First-principles data

crystal, space group, system, functional, remark, result, expt.
indium monosulfide, Pnnm, -, "strained cells' levels (r2SCAN, without spin-orbit coupling)", -, valence-band deformation potential 1.2 eV, -
beryllium silicate, I-42d, -, first-order quasi-harmonic phonons in HSE06 (with r2SCAN's k-mesh correction), -, vibrationally corrected HSE06 volume V at T = 300 K 8.18 A^3/atom; absolute ratio of negative- to positive-Grüneisen mode contributions to thermal expansion at 300 K (HSE06) 2 %, "Be2SiO4 (R-3): volume = 8.75 Å³/atom (298 K, diffraction)"
Rb6Ba2Pd intermetallic, P-3m1, -, r2SCAN+rVV10, -, "a-axis plasma frequency 3.45 eV; ħω_p,b 3.45 eV; Drude plasma frequency for E ∥ c 2.64 eV; ħω_p (largest principal component) 3.45 eV", -
Ba3 Ge4 Si2, P31m, -, r²SCAN, -, ΔEf -0.53 eV atom⁻¹, -
scandium vanadium oxide Sc3VO6, R-3, -, r2SCAN+U, the magnetic order is undecided, highest magnetic moment on any atom 1.55 Bohr magnetons; magnetization 0.20 T; E(lowest non-FM order) − E(FM) 0.0 meV per magnetic atom, -
Mg2HgTe3, P31, temperature: 300, r²SCAN, -, c-axis κ_lat at 300 K from first-principles Boltzmann transport (r²SCAN) 1.24 W m-1 K-1, -
ordered PbZr0.75Ti0.25O3, R3m, -, HSE06, -, cell volume per atom 14.1 A^3/atom, -
manganese aluminum germanide Mn2Al3Ge, C2, no spin, r²SCAN, -, crystal density 5.65 g/cm³; cohesive energy per atom 3.55 eV atom⁻¹; electronic density of states at the Fermi level N(EF) 1.287 per eV per atom, -